Computed values

C9H7N5 (P-1) by r2SCAN+rVV10 shifted to the HSE06 gap => refractive index at long wavelengths 1.80, electronic permittivity 3.22, refractive index at 589 nm 1.84, birefringence at long wavelengths 0.318, birefringence at 589 nm 0.368, Abbe number 22
cubic F6 Fr2 In1 Sc1 (Fm-3m) by r2SCAN shifted to the HSE06 gap => refractive index at long wavelengths 1.69, electronic permittivity 2.87, refractive index at 589 nm 1.73, Abbe number 30, onset of direct absorption at 1 per μm 5.29 eV, calculated onset above band gap 0.26 eV
monoclinic Se3 Sr1 (Pc) by r2SCAN+rVV10 shifted to the HSE06 gap => refractive index at long wavelengths 2.79, electronic permittivity 7.79, refractive index at 589 nm 3.24, birefringence at long wavelengths 0.827, birefringence at 589 nm 1.362, onset of direct absorption at 1 per μm 1.36 eV
trigonal F8 Na1 Rb3 Zn2 (P-3m1) by r2SCAN shifted to the HSE06 gap => refractive index at long wavelengths 1.42, electronic permittivity 2.01, refractive index at 589 nm 1.42, birefringence at long wavelengths 0.016, birefringence at 589 nm 0.017, Abbe number 92
monoclinic Na2 O6 Os1 Pb1 (C2/m) by r2SCAN shifted to the HSE06 gap => refractive index at long wavelengths 3.75, electronic permittivity 14.1, refractive index at 589 nm 2.13, birefringence at long wavelengths 0.294, birefringence at 589 nm 0.518, onset of direct absorption at 1 per μm 0.68 eV
triclinic F6 Hg1 Ru1 (P-1) by r2SCAN shifted to the HSE06 gap => refractive index at long wavelengths 1.82, electronic permittivity 3.32, refractive index at 589 nm 2.23, birefringence at long wavelengths 0.152, birefringence at 589 nm 0.774, onset of direct absorption at 1 per μm 2.10 eV
Cs2Co2PdSe4 (Fmmm) by r2SCAN+rVV10 shifted to the HSE06 gap => refractive index at long wavelengths 2.63, electronic permittivity 6.92, refractive index at 589 nm 3.61, birefringence at long wavelengths 0.310, birefringence at 589 nm 1.485, onset of direct absorption at 1 per μm 2.01 eV
cubic magnesium chromite (Fd-3m) by r2SCAN+U shifted to the HSE06 gap => refractive index at long wavelengths 1.98, electronic permittivity 3.92, refractive index at 589 nm 2.02, Abbe number 36, onset of direct absorption at 1 per μm 5.10 eV, calculated onset above band gap 0.36 eV; vs experimental value: refractive index = 2 (picrochromite, cubic, at 589 nm)
rhombohedral B6 Ba7 O18 Zr1 (R-3) by r2SCAN shifted to the HSE06 gap => refractive index at long wavelengths 1.74, electronic permittivity 3.04, refractive index at 589 nm 1.76, birefringence at long wavelengths 0.006, birefringence at 589 nm 0.007, Abbe number 53
trigonal Ca2 Sn1 Te3 (P-3m1) by r2SCAN+rVV10 shifted to the HSE06 gap => refractive index at long wavelengths 3.06, electronic permittivity 9.35, refractive index at 589 nm 3.79, birefringence at long wavelengths 0.055, birefringence at 589 nm 0.360, onset of direct absorption at 1 per μm 2.06 eV
orthorhombic At2 Hf1 O7 (Cmcm) by r2SCAN shifted to the HSE06 gap => refractive index at long wavelengths 2.20, electronic permittivity 4.83, refractive index at 589 nm 2.28, birefringence at long wavelengths 0.334, birefringence at 589 nm 0.395, Abbe number 19
triclinic Fe1 Mn2 O6 Sn1 (P1) by r2SCAN+U shifted to the HSE06 gap => refractive index at long wavelengths 2.36, electronic permittivity 5.58, refractive index at 589 nm 2.55, birefringence at long wavelengths 0.323, birefringence at 589 nm 0.273, onset of direct absorption at 1 per μm 1.89 eV
cubic spinel cadmium dichromium tetraoxide by r2SCAN+U shifted to the HSE06 gap => refractive index at long wavelengths 2.09, electronic permittivity 4.36, refractive index at 589 nm 2.14, Abbe number 27, onset of direct absorption at 1 per μm 4.12 eV, calculated onset above band gap 0.31 eV; vs experimental value: electronic permittivity = 4.6 (cubic spinel, single crystal, infrared reflectivity fit)
orthorhombic As2 Hg1 Sr2 (Cmc2₁) by r2SCAN+rVV10 shifted to the HSE06 gap => refractive index at long wavelengths 3.28, electronic permittivity 10.8, refractive index at 589 nm 3.70, birefringence at long wavelengths 0.183, birefringence at 589 nm 0.275, onset of direct absorption at 1 per μm 0.91 eV
monoclinic copper difluoride (C2/m) by r2SCAN shifted to the HSE06 gap => refractive index at long wavelengths 1.65, electronic permittivity 2.71, refractive index at 589 nm 1.68, birefringence at long wavelengths 0.041, birefringence at 589 nm 0.038, Abbe number 25
monoclinic Li3 Mn1 Nb1 O6 (C2) by r2SCAN+U shifted to the HSE06 gap => refractive index at long wavelengths 2.12, electronic permittivity 4.51, refractive index at 589 nm 2.20, birefringence at long wavelengths 0.104, birefringence at 589 nm 0.123, Abbe number 20
KNaMnH9 (Pnma) by r2SCAN shifted to the HSE06 gap => refractive index at long wavelengths 1.76, electronic permittivity 3.10, refractive index at 589 nm 1.79, birefringence at long wavelengths 0.006, birefringence at 589 nm 0.006, Abbe number 34
rhombohedral Al1 Mg1 Na1 O12 S3 (R3c) by r2SCAN shifted to the HSE06 gap => refractive index at long wavelengths 1.55, electronic permittivity 2.40, refractive index at 589 nm 1.56, birefringence at long wavelengths 0.012, birefringence at 589 nm 0.012, Abbe number 90
rhombohedral Bi2 Cd1 O6 Tc1 (R3) by r2SCAN shifted to the HSE06 gap => refractive index at long wavelengths 2.46, electronic permittivity 6.03, refractive index at 589 nm 2.61, birefringence at long wavelengths 0.087, birefringence at 589 nm 0.124, onset of direct absorption at 1 per μm 2.79 eV
tetragonal Fr1 S4 Y1 (P4/nbm) by r2SCAN+rVV10 shifted to the HSE06 gap => refractive index at long wavelengths 2.33, electronic permittivity 5.41, refractive index at 589 nm 2.45, birefringence at long wavelengths 0.263, birefringence at 589 nm 0.308, onset of direct absorption at 1 per μm 3.18 eV
triclinic Br8 Hg1 Tl1 V2 (P1) by r2SCAN+U+rVV10 shifted to the HSE06 gap => refractive index at long wavelengths 2.14, electronic permittivity 4.56, refractive index at 589 nm 2.24, birefringence at long wavelengths 0.101, birefringence at 589 nm 0.398, onset of direct absorption at 1 per μm 1.80 eV
C14H10CuN2O8 (P-1) by r2SCAN+rVV10 shifted to the HSE06 gap => refractive index at long wavelengths 1.80, electronic permittivity 3.23, refractive index at 589 nm 1.84, birefringence at long wavelengths 0.506, birefringence at 589 nm 0.558, Abbe number 24
double perovskite Y₂NiRuO₆ by r2SCAN+U shifted to the HSE06 gap => refractive index at long wavelengths 2.32, electronic permittivity 5.39, refractive index at 589 nm 2.60, birefringence at long wavelengths 0.086, birefringence at 589 nm 0.713, onset of direct absorption at 1 per μm 1.94 eV
Cs2IBr (R-3m) by r2SCAN shifted to the HSE06 gap+SOC => refractive index at long wavelengths 1.67, electronic permittivity 2.78, refractive index at 589 nm 1.70, birefringence at long wavelengths 0.003, birefringence at 589 nm 0.004, Abbe number 30
orthorhombic Cl3 F1 K2 Ni1 (Immm) by r2SCAN+U shifted to the HSE06 gap => refractive index at long wavelengths 1.66, electronic permittivity 2.74, refractive index at 589 nm 1.68, birefringence at long wavelengths 0.085, birefringence at 589 nm 0.097, Abbe number 39
triclinic C₂₆H₁₈N₄ (P-1) by r2SCAN+rVV10 shifted to the HSE06 gap => refractive index at long wavelengths 2.13, electronic permittivity 4.55, refractive index at 589 nm 2.55, birefringence at long wavelengths 0.879, birefringence at 589 nm 1.694, onset of direct absorption at 1 per μm 1.22 eV
monoclinic Ag1 S1 Se1 Y1 (P2₁) by r2SCAN shifted to the HSE06 gap => refractive index at long wavelengths 2.65, electronic permittivity 7.05, refractive index at 589 nm 2.91, birefringence at long wavelengths 0.088, birefringence at 589 nm 0.080, onset of direct absorption at 1 per μm 2.52 eV
orthorhombic As2 Ga1 Li3 (Ibam) by r2SCAN shifted to the HSE06 gap => refractive index at long wavelengths 3.04, electronic permittivity 9.26, refractive index at 589 nm 3.67, birefringence at long wavelengths 0.359, birefringence at 589 nm 0.720, onset of direct absorption at 1 per μm 1.99 eV
orthorhombic Ba1 Bi2 O6 (Fddd) by r2SCAN shifted to the HSE06 gap => refractive index at long wavelengths 2.01, electronic permittivity 4.06, refractive index at 589 nm 2.11, birefringence at long wavelengths 0.028, birefringence at 589 nm 0.031, onset of direct absorption at 1 per μm 3.07 eV
cubic Ag1 As1 Fr2 I6 (Fm-3m) by r2SCAN shifted to the HSE06 gap+SOC => refractive index at long wavelengths 2.85, electronic permittivity 8.13, refractive index at 589 nm 3.79, onset of direct absorption at 1 per μm 1.49 eV, calculated onset above band gap 0.78 eV, onset of direct absorption at 10 per μm 1.81 eV
cubic Ba2 O6 Pd1 Zr1 (Fm-3m) by r2SCAN shifted to the HSE06 gap => refractive index at long wavelengths 2.35, electronic permittivity 5.52, refractive index at 589 nm 2.48, Abbe number 12, onset of direct absorption at 1 per μm 2.95 eV, calculated onset above band gap 0.14 eV
trigonal Cs1 H6 Ir1 Sr1 (P312) by r2SCAN shifted to the HSE06 gap => refractive index at long wavelengths 1.78, electronic permittivity 3.16, refractive index at 589 nm 1.82, birefringence at long wavelengths 0.020, birefringence at 589 nm 0.018, Abbe number 25